- PdAsP (Cc): HSE computed E_g (direct) 1.24 eV
- GaGeCN (P3m1): HSE computed E_gap 3.06 eV
- Mn2 O6 Pt1 (Pbcn, orthorhombic): r²SCAN+U highest magnetic moment on any atom 2.57 μB, volume magnetization μ_0M 0.00 T, energy by which FM order is favored over the best competing order -22 meV per magnetic atom
- As1 Ca2 Cs2 Mo2 O12 Rb1 (C2/c, monoclinic): r²SCAN V/N 18.2 Å3/atom
- B4 Ba1 Os4 (P4₂/n, tetragonal): r²SCAN ρ_calc 13.09 g cm⁻³, formation energy ΔE_cp relative to the most competing phases 79 meV/atom, cohesion energy 6.78 eV/atom, electronic DOS g(E_F) 0.72 per eV per atom
- Zr5Ti2N6H2 (R-3m): r²SCAN heat of formation -1.65 eV/atom
- KF (P63/mmc): HSE computed E_gap 8.20 eV [experiment: KF (rocksalt, Fm-3m): band gap 10.7 eV]
- hauerite (manganese disulphide), (1 0 0) surface plane: r²SCAN surface energy per unit area 0.41 J/m2
- half-Heusler YAuSn: r²SCAN net magnetic moment μ 0.00 μ_B/atom
- Cs1 Na1 P2 Pd1 (Cmcm, orthorhombic): r²SCAN+rVV10 heat of formation -0.62 eV/atom
- Mg7 Mn3 O13 V3 (R3, rhombohedral): HSE computed E_gap 2.44 eV
- Co1 K1 Mn2 O6 (P3̄1m, trigonal), temperature: 300: r²SCAN+U (remark: without scattering by spins) maximum directional κ_L at 300 K from the r2SCAN+U phonon Boltzmann transport equation 35.44 W/(m K), orientation-averaged κ_ph at 300 K with all elements monoisotopic (Boltzmann transport, r2SCAN with a Hubbard U correction) 24.37 W/(m K), a-axis lattice thermal conductivity κ_lat at 300 K (r2SCAN+U, phonon BTE) 35.44 W/(m K), lattice contribution to the thermal conductivity along b at 300 K (Peierls–Boltzmann equation, r2SCAN with a Hubbard U correction) 35.44 W/(m K), lattice thermal conductivity along the c axis at 300 K (BTE, r2SCAN+U) 2.02 W/(m K)
- Cd2AsI (Pbam): r²SCAN+rVV10 maximum directional lattice thermal conductivity at 300 K from the Boltzmann transport equation with r2SCAN 0.97 W/(m K)
- Ag2 Be1 Si1 Te4 (1 0 2) surface (I4̄, tetragonal): r²SCAN surface energy per unit area 0.37 J/m2
- La1 N8 Sr3 Ti4 (P2₁/m, monoclinic): r²SCAN modulus of elasticity in shear 57 GPa, E 150 GPa
- GeS2 (P-4m2), temperature: 300: Boltzmann equation in r²SCAN+rVV10 average lattice thermal conductivity at 300 K (r2SCAN+rVV10) 25.5 W/(m K), smallest eigenvalue of the κ_L tensor at 300 K (r2SCAN-BTE) 1.64 W/(m K), r2SCAN Boltzmann-transport lattice thermal conductivity anisotropy (highest/lowest direction) at 300 K 22.77, ⟨Γ/ω⟩ (phonon BTE, r2SCAN, 300 K) 0.80 %, ratio of coherence conductivity κ_c to total lattice thermal conductivity κ_L at 300 K (BTE with the r2SCAN functional) 1.00 %
- Ni3 Si2 Zn1 (P6/mmm, hexagonal), element: Zn: r²SCAN, harmonic lowest Γ-point optical phonon frequency (r2SCAN, negative if imaginary) 77 cm-1, r2SCAN frequency of the highest-lying Γ phonon before the LO-TO correction 430 cm-1, r2SCAN frequency of the softest cell-doubling mode (imaginary shown as negative) 69 cm-1, softest unstable phonon frequency calculated with the r2SCAN functional (negative, or 0 if there is none) 0 cm-1, highest r2SCAN phonon frequency 460 cm-1, average phonon frequency (r2SCAN) 231 cm-1
- Mo1 N1 O1 (I4₁md, tetragonal): r²SCAN majority-minus-minority spin polarisation of the current 0.00 %, smallest unscreened plasma frequency for any polarisation direction 2.42 eV, ħω_p (largest principal component) 5.08 eV, product of bulk resistivity and electron mean free path 13.4 10⁻¹⁶ Ω m², ρλ along the best axis 10.3 10⁻¹⁶ Ω m², product of bulk resistivity and mean free path along the least favourable axis 32.8 10⁻¹⁶ Ω m²
- Ag3 Bi4 La3 (I4̄3d, cubic): r²SCAN ρ_calc 9.26 g cm⁻³, formation energy ΔE_cp relative to the most competing phases 45 meV/atom, cohesion energy 3.71 eV/atom
- Ir1 O12 Sc6 (R3̄, rhombohedral): r²SCAN heat of formation -3.19 eV/atom
- monoclinic tungsten(IV) oxide: r²SCAN net magnetic moment μ 0.00 μ_B/atom
- Ga2 Sc1 (Cmcm, orthorhombic): BEEF-vdW V/N 18.6 Å3/atom [experiment: Ga2 Sc1 (Imma): volume 18.06 Å³/atom (diffraction)]
- Bi1 Cs4 Dy2 Pr1 S8 (C2/m, monoclinic): r²SCAN with the gap of HSE06, with independent particles Im(ñ) of the film at 193 nm 1.12, n_film(193 nm) 2.20
- Hg1 In5 Lu1 Zr1 (1 1 1) surface (P4/mmm, tetragonal): r²SCAN surface energy per unit area 0.79 J/m2
- Mg2 O3 Ti1 (P1̄, triclinic): r²SCAN net magnetic moment μ 0.00 μ_B/atom
- Br4 Li1 Rb3 (Pmmn, orthorhombic): r²SCAN+rVV10 V/N 35.2 Å3/atom
- In3 Li1 Mg2 (P4/mmm, tetragonal): GGA-PBEsol net magnetic moment μ 0.00 μ_B/atom
- Ca1 O6 Pt3 (Cmmm, orthorhombic), temperature: 300: Boltzmann equation in PET-MAD, on a structure that the potential relaxed and DFT didn't ratio of coherences' conductivity κ_C to total lattice thermal conductivity at 300 K (Boltzmann equation, machine-learned force field) 0.54 %, four-phonon scattering rate normalized to the total rate for heat-carrying phonons at 300 K (BTE with MLP force constants) 5.4 %, phonon mean free path at 50% cumulative lattice thermal conductivity at 300 K (BTE, machine-learning potential) 186.6 nm, a-axis lattice thermal conductivity at 300 K (BTE, machine-learned potential) 46.76 W/(m K), κ_ph,b (300 K, MLIP + BTE) 35.77 W/(m K), MLIP-based BTE lattice thermal conductivity along c at 300 K 56.62 W/(m K)
- Al3 Si1 Sr1 (I4mm, tetragonal): r²SCAN modulus of elasticity in shear 34 GPa, E 87 GPa
- Ca1 Fe2 Na3 O12 P3 (P1̄, triclinic): r²SCAN+U ρ_calc 3.46 g cm⁻³, formation energy ΔE_cp relative to the most competing phases 15 meV/atom
- Ga3 In1 N4 (P4̄3m, cubic): r²SCAN V/N 12.3 Å3/atom
- Sc4 Zr5 (R3̄m, rhombohedral): r²SCAN ρ_calc 4.91 g cm⁻³, formation energy ΔE_cp relative to the most competing phases 36 meV/atom, cohesion energy 4.93 eV/atom, electronic DOS g(E_F) 0.95 per eV per atom